Calculated properties

Sn2STe (R-3m), (11-20) surface, 6.4 Å film; DFT-PBEsol; mean distance to the nearest neighbour 2.829 Å; distance between the film's outermost nuclei 4.357 Å; shortest distance between two atoms 2.724 Å
WMoC (P3m1), (11-20) surface, 7.6 Å film; WC; density of states within about 0.2 eV of the Fermi level 0.705 states/eV per atom
In6PAs3Sb2 (P3m1), neutral P-on-As antisite (site 3 of 3), 36-atom cell, from the pure elements; DFT-PBE; formation energy 0.07 eV
Ga$_{2}$AlInS$_{6}$ (#146); revPBE+D3(BJ); formation energy -0.83 eV/atom
calcite-type FeBO$_{3}$, $\mathrm{O_{i}}^{×}$, 40-atom supercell, referenced to the pure elements; DFT-PBE (remark: doubtful: it includes the strain energy of another functional's geometry); formation energy 3.19 eV
In$_{2}$Ga$_{2}$AlP$_{5}$ (#8), (0 1 0) surface plane, slab thickness = 4.0 Å; PET-OMat-S (machine-learned potential); surface energy 0.54 J/m2
2H-WTe2 (P63/mmc); rVV10; volume 26.8 Å³/atom
Si$_{2}$CGe (#115), $\mathrm{Ge_{Si}}^{×}$ (next to 2 C), 32-atom simulation cell; DFT-PBEsol; largest shift of a host atom 0.086 Å
Zr$_{3}$GeO$_{8}$ (#121), $\mathrm{V_{Zr}}^{×}$ (8-fold site), 24-atom supercell, referenced to the pure elements; DFT-PBE; formation energy 16.60 eV
Zn, slab model of the (10$\bar{1}$0) surface, with a thickness of about 11 Å; DFT-PBEsol; calculated band gap 0.00 eV
MgCl2, sheet; HSE06@PBE; electron affinity 2.54 eV
wurtzite SiGe (P63mc); HSE06@PBE; calculated band gap 0.97 eV; vs lab value: Si0.5Ge0.5 (alloy, amorphous): optical gap 1.45 eV (film, hydrogenated a-Si,Ge:H, about 50 at.% Ge, glow discharge, Tauc plot)
cubic perovskite CsCdBr$_{3}$ (#221); DFT (LDA); volume 32.0 Å³/atom; vs lab value: volume 30.28 Å³/atom (diffraction)
InCu$_{3}$O$_{2}$ (#3); DFT-PBE; formation energy -0.42 eV/atom
MgCd$_{5}$Se$_{3}$Te$_{3}$ (#156); DFT-PBEsol; calculated widest gap near the Fermi level 0.303 eV; calculated gap between filled and empty levels 0.303 eV
CuPt-ordered GaP$_{0.5}$As$_{0.5}$ (#160); DFT-PBE; highest zone-centre vibration of the computed cell 358.2 cm⁻¹